Compound; Space group; Functional; Remark; Result; experiment
ZrS3; P21/m, No. 11; r2SCANh; without LO-TO splitting; top zone-centre optical mode 555 cm⁻¹; highest zone-centre phonon = 527 cm⁻¹ (monoclinic ZrS3 type, Raman spectroscopy)
AgTe; Pnma; r2SCAN+rVV10, corrected for spin-orbit coupling; -; calculated minimum direct energy gap 0.49 eV; band gap = 0.73 eV (orthorhombic)
Na3MoO4Cl; P4/nmm, No. 129; B3LYP; -; V/N 17 A^3/atom; volume = 16.66 Å³/atom (296 K, diffraction)
CdI2-type MnI2; -; revTPSS; it relaxed far from the starting structure; calculated minimum direct energy gap 1.93 eV; MnI2 (P-3m1): band gap = 4.4 eV (film, 1 layer, scanning tunnelling microscopy and spectroscopy)